First-principles data

Q: What does DFT-PBE give for SnTc$_2$Zr in Fm-3m, no. 225?
A: The V/N is 17 A^3/atom.

Task: estimate the an independent-particle absorption spectrum (r2SCAN, shifted to G0W0's gap) result for SnTiO$_4$ in Cmmm, no. 65.
Answer: V$_d$ 25.9, difference in optical absorption threshold between polarizations 0.46 eV, photovoltaic efficiency limit for an absorber thickness of 500 nm 0.0 %, optical absorption coefficient α at 315 nm 0.06 per μm, birefringence at 315 nm 0.255 and real part of the complex refractive index at 315 nm 2.44

Experiment gives TiZrO4 (alloy, Pbcn) a formation enthalpy of -2024 kJ/mol (298 K, oxide-melt solution calorimetry).
Q: What does DFT-r2SCAN give for TiZrO$_4$ in Pc, no. 7?
A: The E$_{form}$ is -3.5 eV per atom.

Q: What does DFT-r2SCAN give for elpasolite LuKCs$_2$F$_6$ (remark: without LO-TO splitting)?
A: The highest phonon wavenumber at q = 0 (without LO–TO splitting) is 499 cm⁻¹.

Task: estimate the DFT-PBEsol result for BeNi$_2$Si$_2$ in P-3m1, no. 164.
Answer: electrical resistivity at 300 K 7 μΩ-cm

Q: What does DFT-r2SCAN give for cubic antiperovskite CuNi$_3$N?
A: The crystal density is 8.30 g cm⁻³, the decomposition energy (negative if stable) is -16 meV/atom, the atomization energy per atom is 4.55 eV per atom and the N(E$_F$) is 0.65 per eV per atom.

Q: What does DFT-PBEsol give for Ru$_2$ThSiC in Cmcm, no. 63?
A: The E$_{form}$ is -0.6 eV per atom.

Q: What does DFT-r2SCAN give for Nb$_4$N$_5$ in I4/m, no. 87?
A: The crystal density is 7.24 g cm⁻³, the decomposition energy (negative if stable) is 26 meV/atom, the atomization energy per atom is 6.75 eV per atom and the N(E$_F$) is 0.20 per eV per atom.

Q: What does DFT-PBEsol give for Re$_2$WTi in Fm-3m, no. 225?
A: The phonon-limited electrical resistivity at 300 K in the lowest-resistivity direction is 9.74 μΩ-cm, the electrical resistivity anisotropy ratio (max/min) is 1.00, the Ziman resistivity ρ$_e$-ph at T = 77 K is 1.19 μΩ-cm, the phonon-limited temperature coefficient of resistivity α (300 K) is 0.378 % per K, the Drude relaxation time at 300 K is 27.6 fs and the DFT-PBEsol intraband plasma frequency is 4.27 eV.

Task: estimate the DFT-r2SCAN result for Ta$_{15}$HfO$_{35}$ in Pm, no. 6.
Answer: solar absorptivity of a planar surface 84 %, plasmonic FOM (−Re ε/Im ε) at 633 nm 0.00, 633 nm reflectivity 17 %, luminous transmittance in daylight (10 nm film) 84 %, polarization contrast in reflectance at 633 nm 2 points and intermediate-to-maximum principal plasma frequency ratio 0.90

Q: What does DFT-r2SCAN give for Pt$_2$KTe$_2$ in P6$_3$/mmc, no. 194?
A: The E$_{form}$ is -0.6 eV per atom.

Q: What does DFT-HSE06 give for Ga$_2$ZnGeO$_6$ in R3, no. 146?
A: The computed smallest valence-to-conduction band separation at the same k-point is 4.34 eV and the crystal density is 6.43 g cm⁻³.